Computed values

monoclinic V4CN3 (P2/m, monoclinic)
functional: HSE12
average volume per atom: 8.3 Å³ per atom

Ba3NF3 (Pm-3m)
functional: r²SCAN+D3(BJ)
electron band mass: 0.50 m₀

rhombohedral AgAlSe2 (R-3m, rhombohedral), on the lattice of AgAlS2
functional: HISS
calculated band-gap energy: 1.91 eV
measured: unstrained AgAlSe2 (I-42d): band gap = 2.55 eV

trigonal TiPtSe4 (P-3m1, trigonal)
functional: rVV10
average volume per atom: 22.5 Å³ per atom

cubic CaZn2In (Fm-3m, cubic)
functional: optB88-vdW
D(E) averaged from about 0.2 eV below to about 0.2 eV above EF: 0.329 states/eV per atom

CsCl-type CoHf
functional: HSE06 hybrid DFT
calculated band-gap energy: 0.00 eV

orthorhombic Li2MgBrCl3 (Amm2, orthorhombic)
functional: BLYP
average high-frequency dielectric constant: 2.943
directionally averaged long-wavelength refractive index: 1.715

monoclinic Ag2HfCl2Br4 (C2/m, monoclinic)
functional: r2SCAN meta-GGA
electron band mass: 0.84 m₀